DFT results

formula  symmetry  system  method  remark  result  lab value
Cd3MnS3Se  P4/mmm  -  PET-OMat-S (machine-learned potential)  not the ground state  G_H 33.84 GPa; modulus of elasticity (Hill average) 87.65 GPa; single-crystal elastic constant C11 118.7 GPa; single-crystal elastic constant C12 47.92 GPa; single-crystal elastic constant C13 46.67 GPa; single-crystal elastic constant C33 121.3 GPa  -
InSiS3  P-31m  -  rev-vdW-DF2  -  hole effective mass m_h* harmonically averaged over directions 1.386 mₑ  -
UAs2  P4/nmm  -  PBEsol  -  volume 20.2 A^3/atom  volume = 21.15 Å³/atom (diffraction)
HfTaGe  P4/nmm  -  PET-OMat-S (machine-learned potential)  -  single-crystal elastic constant C44 74.29 GPa; ν_VRH 0.321  -
InZnVF6  P312  FM state  TM  -  maximum local spin moment 1.873 μ_B  -
MgCdHg2S4  Pmm2  -  r²SCAN+D3(BJ)  -  calculated lowest direct band-gap energy E_dir 1.083 eV  -
Ca2CuAgMnO2S2  I-4m2  -  OFR2  -  net magnetic moment μ 0.44 μB/atom  -
IrCo3  Pm-3m  -  PBEsol+DMFT  -  largest persistent d-electron local moment in the paramagnet 0.703 μ_B; largest unscreened (instantaneous) d-shell local moment 1.636 μ_B; mass enhancement factor 1.996  -